Calculated properties

BaCdS$_{2}$ (P3$_{1}$21) by HSEsol → atomic volume 30.0 Å³ per atom [experiment: BaCdS2 (Pnma): volume 26.38 Å³/atom (diffraction)]
VOBr (Pmmn) by r2SCAN+rVV10 → rigidity modulus 27 GPa, Young's modulus 68 GPa
Ba$_{2}$OTe (P4/nmm) by HSEsol → calculated E$_{g}$ (direct) 2.51 eV, density ρ 5.60 g/cc, E$_{compound}$ − E$_{competing}$ phases -50 meV atom⁻¹ [experiment: optical gap 2.93 eV (for light polarised perpendicular to c, at an unstated temperature, by optical absorption, on a thin flake of a single crystal)]
MnO(SeO4) (C2/c) by Slack's formula on r2SCAN+U's elastic constants → κ$_{L}$ (Slack, 300 K) 6.1 W/(m K)
V$_{11}$Ga$_{2}$Al$_{3}$ (Cmm2) by PBE → density ρ 5.82 g/cc, E$_{compound}$ − E$_{competing}$ phases 20 meV atom⁻¹, atomization energy per atom 4.84 eV per atom, electronic density of states at the Fermi level N(E$_{F}$) 1.53 per eV per atom
TiV2O7 (P21/m) by r2SCAN+rVV10 → density ρ 3.95 g/cc, E$_{compound}$ − E$_{competing}$ phases 41 meV atom⁻¹, atomization energy per atom 6.20 eV per atom
Pa$_{2}$U$_{2}$Sb$_{3}$ (P-4m2) by PBE → atomic volume 28.7 Å³ per atom
SrCrHO$_{2}$ (C222$_{1}$) by PBE → density ρ 4.86 g/cc, E$_{compound}$ − E$_{competing}$ phases 16 meV atom⁻¹, atomization energy per atom 4.66 eV per atom
Co$_{2}$NiSi (Fm-3m) by r2SCAN → density ρ 8.01 g/cc, E$_{compound}$ − E$_{competing}$ phases 72 meV atom⁻¹, atomization energy per atom 4.94 eV per atom, electronic density of states at the Fermi level N(E$_{F}$) 0.95 per eV per atom
NiBaO2 (Cmcm), element: Ni by PBEsol+U+V → average Hubbard interaction ⟨U⟩ by the linear-response (LR) method 10.12 eV, metal–ligand Hubbard ⟨V⟩ (LR) 1.05 eV, d-projected weight at the valence-band maximum (VBM) within PBEsol+U+V 10 %
BHS (Cc) by r2SCAN → atomic volume 11.3 Å³ per atom
TlCuO (I-4) by r2SCAN+rVV10 → total magnetic moment per atom 0.00 μB/atom
NaLu(SO$_{4}$)$_{2}$ (P2$_{1}$/m) by r2SCAN → atomic volume 12.4 Å³ per atom
Cs$_{2}$TlCeI$_{6}$ (Fm-3m) by r2SCAN+U → enthalpy of formation -1.55 eV per atom
BaAg$_{5}$ (P6/mmm) by r2SCAN → atomic volume 22.7 Å³ per atom [experiment: volume 22.42 Å³/atom (diffraction)]
K$_{2}$SnF$_{6}$ (C2/m), ISPIN = 1 by r2SCAN+U → atomic volume 19.4 Å³ per atom
InRhO$_{2}$(OH)$_{2}$ (R3m) by r2SCAN → total magnetic moment per atom 0.00 μB/atom
Li$_{7}$Sn (R-3m) by PBE → enthalpy of formation -0.21 eV per atom
CsMoF$_{3}$ (P4/mmm) by r2SCAN+U → enthalpy of formation -2.50 eV per atom
Na$_{2}$AgFeF$_{6}$ (Fm-3m) by r2SCAN+U → total magnetic moment per atom 0.00 μB/atom
RaZrSe$_{3}$ (Pm-3m) by HSE06 → calculated band gap 0.75 eV
Hf5Mn3Ir2 (R-3m) by r2SCAN → enthalpy of formation -0.49 eV per atom
Ca$_{2}$IrC$_{2}$ (Pnma) by r2SCAN → density ρ 5.79 g/cc, atomization energy per atom 5.47 eV per atom, electronic density of states at the Fermi level N(E$_{F}$) 0.47 per eV per atom
LiAlC (R-3m) by r2SCAN+rVV10 → total magnetic moment per atom 0.00 μB/atom
Si$_{4}$As$_{2}$S$_{11}$ (Amm2) by HSE06 → calculated band gap 3.12 eV
CsSb3O4Cl2 (P1) by r2SCANh → calculated band gap 4.70 eV
Ba$_{2}$Fe$_{2}$Al$_{2}$H$_{13}$ (P-6) by r2SCAN → density ρ 3.83 g/cc, atomization energy per atom 2.95 eV per atom, electronic density of states at the Fermi level N(E$_{F}$) 0.128 per eV per atom
Bi4NiCoO8 (P-4) by r2SCAN+U → calculated band gap 2.09 eV
CsRbO (Pnma) by r2SCAN+rVV10 → enthalpy of formation -1.14 eV per atom
CmHBr$_{2}$ (P6$_{3}$/mmc) by r2SCAN+rVV10 → density ρ 7.31 g/cc, E$_{compound}$ − E$_{competing}$ phases -54 meV atom⁻¹, atomization energy per atom 4.02 eV per atom
FeOsO$_{4}$ (I4$_{1}$md) by r2SCANh → enthalpy of formation -1.41 eV per atom
pyrite-type PtP$_{2}$ (Pa-3) by r2SCAN → density ρ 9.10 g/cc, E$_{compound}$ − E$_{competing}$ phases -352 meV atom⁻¹, atomization energy per atom 4.94 eV per atom [experiment: density 9.238 g/cm³ (300 K)]